According to PET-OMat-S (machine-learned potential), a 2D form of Hf3Se7TeZr (+4.8% biaxial strain in its plane) has an energy relative to the unstrained cell of 40.12 meV/atom and a mean in-plane stress, positive in tension of 2.933 N/m.
According to SCAN, orthorhombic O9TeW2 [Cmmm] (remark: doubtful) has an electron effective mass of 0.26 electron masses.
At the DFT (r2SCAN) level, orthorhombic BaCaO6Ti2 [Amm2] shows an electron effective mass of 0.72 electron masses.
According to DFT-PBE, orthorhombic NbO4Sc [Cmmm] (+1.5% uniaxial strain along [100], other dimensions held) has an energy relative to the unstrained cell of 3.689 meV/atom and a uniaxial stress, positive in tension of 6.499 GPa.
At the DFT (r2SCAN) level, InGa6AlN8 [Pm] (-1% biaxial strain in the (010) plane) shows an energy relative to the unstrained cell of 2.811 meV/atom and a mean in-plane stress, positive in tension of -3.864 GPa.
According to AM05, orthorhombic HfN6Ta3Ti2 [Pmm2] (+1.5% uniaxial strain along [001], other dimensions held) has a density of states within about 0.4 eV of the Fermi level of 0.424 states/eV per atom.
At the DFT-PBEsol level, LuYAl2O6 [I-42m] shows a density of 6.997 g/cm³, a mean distance to the nearest neighbour of 1.949 Å, a lattice constant a of 5.162 Å, a lattice constant c of 7.372 Å and a mean distance from the Lu site to its 12 nearest neighbours of 2.601 Å.
In the lab, unstrained GdNi5 (P6/mmm) shows a volume of 13.76 Å³/atom (diffraction). According to MACE-MPA-0 (machine-learned potential), hexagonal GdNi5 [P6/mmm] (+1.5% uniaxial strain along [11-20]) has a volume of 13.9 Å³ per atom.